Calculations on ordered W0.5Mo0.5S2 (space group P-6m2, #187) with DD-r2SCANH with spin-orbit coupling yield a calculated band gap of 1.4 eV. Experimentally, W0.5Mo0.5S2 (alloy, P63/mmc) has a band gap of 1.4 eV (photoluminescence at ambient conditions). With HSE06 hybrid DFT, we obtain for Tm2TeS2 (space group Immm, #71) (remark: 4f levels left out) a calculated band gap of 2.5 eV. Calculations on ordered BeTe0.25S0.75 (space group I-42m, #121) with G0W0 with spin-orbit coupling yield a calculated band gap of 3.7 eV. Calculations on CuGe2P3 (space group Imm2, #44) with HSE06 with spin-orbit coupling yield a calculated band gap of 0.3 eV. As measured, CuGe2P3 (phase not stated) has a band gap of 0.9 eV (298 K). With HSE06 hybrid DFT, we obtain for Ag2PdO3 (space group Imma, #74) a calculated band gap of 0.4 eV. With DD-r2SCANH with spin-orbit coupling, we obtain for Ag2SiSeS2 (space group Cmc21, #36) a calculated band gap of 2.4 eV. Calculations on chalcopyrite ZnSiN2 with HSE06 hybrid DFT yield a calculated band gap of 4.6 eV. Calculations on MoCoB (space group Pnma, #62) with r2SCAN meta-GGA yield a calculated band gap of 0.0 eV.